hexagonal Sr<sub>3</sub>Co<sub>2</sub>MoO<sub>9</sub> (space group P6<sub>3</sub>/mmc) by r²SCAN → maximum local spin moment 0.000 μB
monoclinic Ni<sub>2</sub>Pd<sub>2</sub>Si<sub>3</sub>Ge (space group Pm) by MS2 → average DOS within approximately ±0.2 eV of the Fermi level 0.300 states/eV per atom
In<sub>2</sub>SeS, sheet by LDA → wavenumber of the lowest-lying optical phonon at the Brillouin zone centre (negative if imaginary) 39.89 cm⁻¹
tetragonal CaSrAl<sub>7</sub>Ge (space group P4mm) by PET-OMat-S (machine-learned potential) → K<sub>0</sub> 55 GPa
trigonal AlAgCu<sub>2</sub> (space group P-3m1) by PET-OMat-S (machine-learned potential) → ΔH<sub>f</sub> -0.02 eV per atom
tetragonal RhAl<sub>4</sub> (space group I4/m), keeping the CoAl<sub>4</sub> lattice by PBE → average DOS within approximately ±0.2 eV of the Fermi level 0.313 states/eV per atom
platinum by PBE → cell volume per atom 15.6 Å3/atom; vs experiment: volume = 15.08 Å³/atom (diffraction)
BiSb<sub>3</sub>S<sub>6</sub>, sheet by PBE → ΔH<sub>f</sub> -0.23 eV per atom
trigonal HfSnS<sub>4</sub> (space group P3m1) by HSE06 → calculated minimum direct band gap 2.655 eV
tetragonal Na<sub>3</sub>HI<sub>2</sub> (space group P4/mmm) by r²SCAN+D3(BJ) (remark: doubtful: it includes the strain energy of another functional's geometry) → ΔH<sub>f</sub> -1.09 eV per atom
monoclinic LiAuS<sub>2</sub> (space group C2/c) by r²SCAN → calculated minimum direct band gap 0.821 eV
trigonal SnPb<sub>2</sub>Si<sub>3</sub>Ge<sub>6</sub> (space group P31m), biaxial ε<sub>∥</sub> = -1.6%, (0001) plane by r²SCAN → cell volume per atom 25.1 Å3/atom
cubic PbCaFeTaO<sub>6</sub> (space group F-43m), under an applied pressure of 3 GPa by LAK → average DOS within approximately ±0.2 eV of the Fermi level 0.585 states/eV per atom, electron spin polarization in an energy window around E<sub>F</sub> -40.89 %, maximum local spin moment 2.066 μB
rhombohedral Si<sub>3</sub>Ge<sub>3</sub>N<sub>8</sub> (space group R3), +1.5% [0001] uniaxial strain by PBEsol → strain energy E<sub>s</sub> 2.750 meV per atom, stress along the uniaxial loading direction (positive for tension) 6.028 GPa
orthorhombic La<sub>2</sub>Ni<sub>9</sub>Al (space group Cmmm) by PBE → cell volume per atom 14.5 Å3/atom
Y4Sb2Se3 (space group P-43m), on the lattice of Y4Sb2Te3 by r²SCAN → average nearest-neighbor distance 2.972 Å, Se-site bond length averaged over the 4 nearest neighbours 3.034 Å
rhombohedral KS<sub>3</sub>I (space group R3m) by MACE-MPA-0 (machine-learned potential) → wavenumber of the lowest-lying optical phonon at the Brillouin zone centre (negative if imaginary) 40.51 cm⁻¹
Mg2MnSe3 (space group C2/m), +2% biaxial strain in the (100) plane by r²SCAN → maximum local spin moment 4.399 μB
trigonal IrCoNiAl<sub>3</sub> (space group P3m1) by PBEsol → average DOS within approximately ±0.2 eV of the Fermi level 0.653 states/eV per atom, electron spin polarization in an energy window around E<sub>F</sub> -4.12 %, maximum local spin moment 0.127 μB, directionally averaged bare plasma frequency 4.796 eV, intraband plasma energy for polarisation parallel to the basal plane 4.828 eV, c-axis Drude plasma frequency 4.731 eV
antifluorite sodium oxide by HSE06@PBE (remark: doubtful: the k-points may have missed a band edge, or a crossing of bands) → calculated energy gap 3.51 eV
monoclinic cesium strontium chloride (space group Cm), +0.75% [100] uniaxial strain by PBEsol → a-axis length 8.017 Å, length of lattice vector b 7.900 Å, cell length c 5.635 Å, D<sub>calc</sub> 3.042 g cm⁻³, average nearest-neighbor distance 2.979 Å, minimum distance from Cs to its nearest neighbors 3.658 Å
HfWO5 (space group Pmma) by HSE06@PBE → calculated minimum direct band gap 1.824 eV
monoclinic RuIr<sub>5</sub> (space group C2/m), uniaxial [001] strain of -3.6%, laterally clamped by optB88-vdW → average DOS within approximately ±0.2 eV of the Fermi level 0.816 states/eV per atom
CrSi2-type tantalum digermanide, -0.5% [0001] uniaxial strain by r²SCAN → average transverse strain 0.096 %